First-principles data

CaZn₂P₂ in C2/m, #12, with +1.5% equibiaxial strain applied parallel to (11-20)
functional: GGA-PBEsol
theoretical widest gap near the Fermi level: 0.620 eV
theoretical gap between filled and empty levels: 0.620 eV

TiGeSi in C2/c, #15
functional: PET-MAD-S 1.6 (machine-learned potential)
volume: 15 Å³ per atom

Nb₂AsP in Imm2, #44, sulfur replacing arsenic (S_As), 1 in every 9 substituted
functional: r²SCAN
lattice constant a: 3.373 Å
lattice constant b: 3.407 Å
lattice constant c: 11.60 Å
mean distance from the doped site to its 6 nearest neighbours: 2.570 Å
change in volume per atom: -0.648 %

hcp Fe(11-20) surface in P6₃/mmc, #194, 7.3 Å thick layer
functional: SevenNet-l3i5 (machine-learned potential)
surface energy: 2.3 J/m²
experiment: Fe (Im-3m): mean surface energy = 1.95 J/m² (in ultra high vacuum or helium)

CoFe in P2/c, (001) surface, 3.4 Å film
functional: r²SCAN
density of states within about 0.2 eV of the Fermi level: 0.717 states/eV per atom
spin polarisation near the Fermi level: -62.06 %
largest spin moment on one atom: 3.034 μB

C40 NbSi₂ in P6₄22, #181, arsenic replacing silicon (As_Si), As doping level: 16.7%
functional: SCAN
density of states within about 0.4 eV of the Fermi level: 0.287 states/eV per atom

MgCdZn₆O₈ in Pm, #6
functional: r²SCAN
mean distance from Mg to its 4 nearest neighbours: 1.976 Å
mean distance from Cd to its 4 nearest neighbours: 2.163 Å

Hf₂CN in P4/mmm, #123
functional: r²SCAN
density of states within about 0.4 eV of the Fermi level: 0.200 states/eV per atom

AgIn(11-20) surface in P3m1, #156, 6.5 Å thick layer
functional: GGA-PBE
mean distance to the nearest neighbour: 2.877 Å
distance between the film's outermost nuclei: 5.202 Å
shortest distance between two atoms: 2.838 Å

CuAl₃ in P-3m1, #164, cadmium replacing aluminum (Cd_Al) (next to 9 Al and 3 Cu), 1 in every 27 substituted
functional: DFT-LDA
density of states within about 0.4 eV of the Fermi level: 0.326 states/eV per atom

Ba₂HF₃(11-20) surface in R3m, #160, 6.6 Å thick layer
functional: GGA-PBEsol
surface energy: 0.5 J/m²

MgZnO₂ in P3m1, #156, copper replacing zinc (Cu_Zn), 1 in every 9 substituted
functional: RPBE
net spin moment of the cell: 1 μB
largest spin moment on one atom: 0.592 μB

zinc-blende GaP(110) surface in F-43m, #216, 7.8 Å thick layer
functional: PBE0@PBE
ionization potential: 6.2 eV
experiment: ionisation energy = 6.01 eV ((110) face)

TiNbO₄ in I-4m2, #119
functional: GGA-PBEsol
density: 4.668 g/cm³
mean distance to the nearest neighbour: 1.988 Å
mean distance from Ti to its 6 nearest neighbours: 1.996 Å

PtNiSi₂(100) surface in Pmn2₁, #31, 8.8 Å thick layer
functional: GGA-PBEsol
remark: doubtful: it includes the strain energy of another functional's geometry
surface energy: 1.8 J/m²

In in I4/mmm
functional: r²SCAN
resistivity times mean free path, ρλ (along c): 7.237 10⁻¹⁶ Ω m²

HfSiC2, (11-20) film, about 10 Å thick (on the ordered crystal's own axes)
functional: HSE
ionization potential: 4.0 eV

K₅Ba₂Sb₃ in I4/mmm, #139
functional: GGA-PBEsol
mean electron mass: 0.18 electron masses

InSc2N3 in P3m1, O substituting for N (next to 4 Sc), 16.7% O
functional: DFT-LDA
lattice constant a: 3.452 Å
lattice constant c: 8.309 Å
mean distance from the doped site to its 4 nearest neighbours: 2.098 Å
change in volume per atom: 0.138 %

SrCaSn₂O₆ in Fm-3m, #225
functional: GGA-PBE
volume: 14 Å³ per atom

L12 Ni₃Mn(111) surface, 6.1 Å thick layer
functional: GGA-PBEsol
net moment: 1.3 μB per atom

YbBiSb in Amm2, #38
functional: r²SCAN
theoretical band gap: 0.0 eV

HfSnO₄(010) surface in P2₁/c, #14, 9.6 Å thick layer
functional: GGA-PBEsol
electron affinity: 5.4 eV

Pb₃Cd₂Te₅(100) surface in C2/m, #12, 19.2 Å thick layer
functional: PET-OMAD-S (machine-learned potential)
surface energy: 0.4 J/m²

K₂HCl in R-3m, #166
functional: GGA-PBE
lattice constant a: 4.293 Å
lattice constant c: 21.15 Å

Al₂InGa₃Sb₆ in P31m, #157
functional: GGA-PBEsol
remark: doubtful: the k-mesh, or the interpolation on it, may be too coarse
shear modulus (Hill average): 23.65 GPa
Young's modulus (Hill average): 61.30 GPa
Poisson's ratio (Hill average): 0.296
Vickers hardness (empirical estimate): 3.571 GPa
longitudinal speed of sound in a polycrystal: 3.974 km/s
transverse speed of sound in a polycrystal: 2.140 km/s

TiMoCo(010) surface in Ima2, #46, 8.8 Å thick layer
functional: r²SCAN
work function: 3.6 eV

Na₂PdC₂ in P-3m1, #164, boron replacing carbon (B_C), 1 in every 12 substituted
functional: MACE-MPA-0+D3(BJ) (machine-learned potential)
substitution energy: 1.1 eV

Al₂AsP in P-4m2, #115, neutral arsenic vacancy defect (Vac_As), periodic cell with 32 atoms
functional: GGA-PBEsol
net spin moment of the cell: 0.926 μB
largest spin moment on one atom: 0.043 μB

MoCrS₂Se₂ in P3m1, #156
functional: rev-vdW-DF2
lattice constant a: 3.183 Å
lattice constant c: 12.64 Å

Sb₂SeTe₂ in R3m, #160, atomically thin sheet, layer count 1
functional: PBE+D3(BJ)
remark: doubtful
ionization potential: 5.4 eV

cinnabar-type HgTe(10-10) surface, 17.8 Å thick layer
functional: r²SCAN
ionization potential: 5.2 eV
experiment: HgTe (F-43m): ionisation energy = 5.5 eV (photoelectric threshold)